Computed values

| compound | space group | theory | result | lab value |
|---|---|---|---|---|
| ReO3 (rhenium trioxide) | No. 182 | DFT-PBEsol | electron-phonon resistivity at 300 K 15 micro-ohm cm | ReO3 (Pm-3m): resistivity 9.2 μΩ cm (295 K) |
| FeCrP4 | No. 10 | DFT (r2SCAN) | net magnetic moment μ 0.0 μB per atom | - |
| Th2SiP6O21 | No. 4 | r²SCAN, of the electrons alone, at long wavelengths | n 1.649; birefringence 0.030 | - |
| Nb5Pd4P4 | I4/m | r²SCAN+rVV10 | average volume per atom 15 A^3/atom | volume 14.86 Å³/atom (295 K, diffraction) |